Simulation summary

Crystal; Space group; Theory; Calculated band gap [eV]; observed
NaTaO₃ (sodium tantalate); No. 148; hybrid DFT (HSE06); 6.34; NaTaO3 (perovskite): band gap = 4.0 eV (undoped photocatalyst)
BaTiO₃ (barium titanate); No. 76; DFT (r2SCAN); 2.73; BaTiO3 (P4mm): band gap = 3.05 eV (ceramic, 298 K)
RbNaZnS2; C2/c; HSEsol; 3.40; -
LaMgSb; P4/nmm; DFT (r2SCAN); 0.00; -
Li₃Ag₃F₁₃; No. 2; DFT (r2SCAN); 0.84; -
NaAl₄As₃Te₂; No. 38; HSEsol; 1.14; -
CuNi₂F₆; No. 12; DFT-PBE; 0.06; -
HfRhSn; No. 190; hybrid DFT (HSE06); 0.00; -
Na₂BaSnS₄; No. 122; hybrid DFT (HSE06); 2.90; band gap = 3.27 eV (powder)
LaCoGe; No. 129; DFT-PBE; 0.00; -
CsLiZnSe₂; No. 119; hybrid DFT (HSE06); 2.98; -
EuMg₂Bi₂; No. 164; hybrid DFT (HSE06); 0.98; band gap = 0.3 eV (powder, thermal gap from Arrhenius fit of intrinsic resistivity)